Formula	Space group	System	Method	Remark	Result	measured
rutile RuO2	-	+0.5% (110) biaxial strain	DFT-r2SCAN	-	atomic volume 10.5 Å3/atom	unstrained RuO2 (P42/mnm): volume 10.46 Å³/atom (diffraction)
NbV2CrN4	#12	-	PBEsol+SOC	-	magnetic moment per atom 0.33 μ_B/atom	-
Ca2CrO4	I4/mmm	+4.5% shear strain between [110] and [001]	PBEsol+SOC	-	magnetic moment per atom 0.27 μ_B/atom	-
Zn3SSeTe	Imm2	+3% uniaxial strain along [010], other dimensions held	vdW-DF	-	effective mass of electrons 0.12 m₀	-
ScNi2Ga7	I4/mmm	on the lattice of ScPt2Ga7	AM05	-	DOS near E_F (about ±0.2 eV) 0.307 states/eV per atom	-
AgCr6Se8	#148	-	HSE03+SOC	-	DOS near E_F (about ±0.4 eV) 0.380 states/eV per atom	-
CuAg9	#12	under uniaxial strain of +1% in the [001] direction	DFT-r2SCAN	-	atomic volume 16.8 Å3/atom	-
ordered Hf0.25Zr0.25Ti0.5N	#160	-	PET-OMat-S (machine-learned potential)	-	enthalpy of formation -1.77 eV per atom	-
SnCaCl4	#12	-	MS1	-	calculated lowest direct band-gap energy E_dir 3.385 eV	-
AuBi	I4/m	-	PET-OMAD-S (machine-learned potential)	-	atomic volume 25.8 Å3/atom	-
InAlNSb	P21/m	-	DFT-HSE06	doubtful: it includes the strain energy of another functional's geometry	enthalpy of formation -0.27 eV per atom	-
C3H9ClSi	#11	shear strain of +3.6% between the [001] and [010] directions	PET-MAD-S 1.6+D3(BJ) (machine-learned potential)	-	E_strain 0.180 meV atom⁻¹; shear stress σ_s 0.143 GPa	-
Al2LuLaO6	#123	-	DFT-r2SCAN	-	atomic volume 10.3 Å3/atom	-
BAl3AsSb3	#156	-	DFT-r2SCAN	-	DOS near E_F (about ±0.2 eV) 0.078 states/eV per atom	-
Pd3Co3Pt2Ni2	P4mm	-	MACE-MPA-0 (machine-learned potential)	-	Hill-averaged shear modulus G_H 85.49 GPa; E_VRH 223.7 GPa; second-order elastic constant C11 327.3 GPa; second-order elastic constant C12 95.32 GPa; second-order elastic constant C13 161.5 GPa; second-order elastic constant C33 257.8 GPa	-
Al7Ti3	#12	-	DFT-r2SCAN	-	a 14.48 Å; cell parameter along the b axis 3.895 Å; unit cell dimension c 5.628 Å; volumetric mass density 3.528 g/cm^3; nearest-neighbor distance averaged over all atoms 2.726 Å; angle β between the conventional lattice vectors a and c 99.58 °	-
VAl3O7	#160	-	DFT-HSE06	-	enthalpy of formation -2.91 eV per atom	-
ordered ScSb0.5As0.25P0.25	#164	-	DFT-PBEsol	-	enthalpy of formation -1.23 eV per atom	-
Pt3TeS3Se2	#156	-1% (0001) biaxial strain	OFR2	-	DOS near E_F (about ±0.2 eV) 0.142 states/eV per atom	-
H8N2ClF	#216	at 2.5 GPa	DFT-HSE06	-	effective mass of electrons 0.44 m₀	-
RhCo2Nb3	#8	-	PET-OMat-S (machine-learned potential)	-	atomic volume 14.9 Å3/atom	-
NbS2	#166	under uniaxial strain of -2% in the [11-20] direction	r2SCAN+D3(BJ)	-	atomic volume 19.6 Å3/atom	-
CuS2C2O6F6	#2	ε = -1.5% along [010], all other strain components zero	rev-vdW-DF2	-	magnetic moment per atom 0.06 μ_B/atom	-
Sn2ZrS6	#163	-	r2SCAN+rVV10	doubtful: it includes the strain energy of another functional's geometry	relative energy vs. the P-31m ordering with 67% heteroatomic pairs -0.859 meV atom⁻¹	-